We ran r2SCAN+rVV10 on ZnAlPS in Pmn21 and found that its volume is 19.9 Å^3/atom.

When Zn3Mo2O9 in P21/m is calculated with r2SCAN+U, the volume is 14.6 Å^3/atom. Experimentally, Zn3Mo2O9 (P21/m) has a volume of 14.68 Å³/atom (diffraction).

When Ga15 O32 Zn8 Zr1 in R-3m, #166 is calculated with r2SCANh, the volume is 10.5 Å^3/atom.

We ran r2SCAN on In2 O1 Y4 in I4/mmm, #139 and found that its volume is 25.2 Å^3/atom.

When F6 Na1 Ni1 Tl1 in P-31c, #163 is calculated with HSE06, the volume is 14.3 Å^3/atom.

We ran PBEsol on La1 Sc1 Si1 in I4/mmm, #139 and found that its volume is 24.3 Å^3/atom.

We ran r2SCAN on pyrochlore Mn<sub>2</sub>Sb<sub>2</sub>O<sub>7</sub> and found that its volume is 11.9 Å^3/atom. When Mn2Sb2O7 (P3121) is measured, the volume is 11.81 Å³/atom (diffraction).

When Cd2 Se1 Te1 in R3m, #160 is calculated with r2SCAN+rVV10, the volume is 31.4 Å^3/atom.

We ran r2SCAN+rVV10 on Ca2 O8 Ti3 in C2/m, #12 and found that its volume is 12.2 Å^3/atom.

We ran r2SCAN+rVV10 on TiCu3 in Fm-3m and found that its volume is 12.5 Å^3/atom.

We ran r2SCAN on Cs2 Rh3 S6 in C2/m, #12 and found that its volume is 23.9 Å^3/atom.

We ran HSE06 on strontianite (SrCO3) in Pnma and found that its volume is 13.1 Å^3/atom. When SrCO3 (Pnma) is measured, the volume is 12.84 Å³/atom (diffraction).

We ran r2SCAN+U on Ba2FeUO6 in Fm-3m and found that its volume is 14.7 Å^3/atom. When Ba2FeUO6 (Fm-3m) is measured, the volume is 14.61 Å³/atom (diffraction).

We ran r2SCAN on C1 Pb2 Y4 in I4/mmm, #139 and found that its volume is 26.6 Å^3/atom.

When Hg1 S1 Sc3 in Pnma, #62 is calculated with r2SCAN+rVV10, the volume is 20.6 Å^3/atom.

When RbAg3Cd2 in Cmcm is calculated with r2SCAN, the volume is 25.9 Å^3/atom.

When Hf3 Mn8 Nb1 in P3m1, #156 is calculated with r2SCAN, the volume is 15.6 Å^3/atom.

When Ba5Y8Mn4O21 in I4/m is calculated with r2SCAN+U, the volume is 14.6 Å^3/atom.

We ran r2SCAN on B1 Be1 Ta2 in P2<sub>1</sub>/m, #11 and found that its volume is 12.0 Å^3/atom.

When Ce1 Cu1 Sb2 in P4/nmm, #129 is calculated with r2SCAN, the volume is 24.3 Å^3/atom.

When Al1 O6 Y3 in Cmc2<sub>1</sub>, #36 is calculated with HSE06, the volume is 13.0 Å^3/atom.

When Ga8 O19 Sr8 in Cm, #8 is calculated with HSE06, the volume is 13.6 Å^3/atom.

We ran r2SCAN+rVV10 on CeHf2N4 in Cmcm and found that its volume is 12.8 Å^3/atom.

When orthorhombic BaCu<sub>2</sub>S<sub>2</sub> is calculated with r2SCAN+rVV10, the volume is 18.9 Å^3/atom. In the lab, it shows a volume of 19.51 Å³/atom (diffraction).

We ran HSE06 on ErAlO3 in Pnma and found that its volume is 10.0 Å^3/atom.

When O20 V1 Zr9 in P1, #1 is calculated with r2SCAN+U, the volume is 11.6 Å^3/atom.

When Ni7 Sc3 Si4 in C2/m, #12 is calculated with r2SCAN, the volume is 13.2 Å^3/atom.

When Ca3 O4 Sr1 in R-3m, #166 is calculated with r2SCAN, the volume is 14.6 Å^3/atom.

When Cs2 Mn3 S4 in Ibam, #72 is calculated with r2SCAN+rVV10, the volume is 25.8 Å^3/atom. As measured, it has a volume of 26.86 Å³/atom (diffraction).

When LaAuIn in P-62m is calculated with r2SCAN+rVV10, the volume is 25.0 Å^3/atom. Measurements on it find a volume of 24.79 Å³/atom (diffraction).

We ran r2SCAN on K1 O8 Sc1 Si2 Sr2 in P-3m1, #164 and found that its volume is 13.5 Å^3/atom.

When Al1 Li6 in R-3m, #166 is calculated with r2SCAN, the volume is 18.4 Å^3/atom.